First-principles data

In the lab, BaO (Fm-3m) shows a highest zone-centre phonon of 146 cm⁻¹ (infrared TO mode). We ran r2SCAN meta-GGA on rock-salt BaO (Fm-3m, No. 225) (remark: without LO-TO splitting) and found that its ω_max(Γ) is 119 cm⁻¹.

When a sheet of Bi2Sb2Te3Se3 (-1.6% biaxial strain in its plane) is calculated with DFT (PBEsol), the electron affinity is 4.78 eV.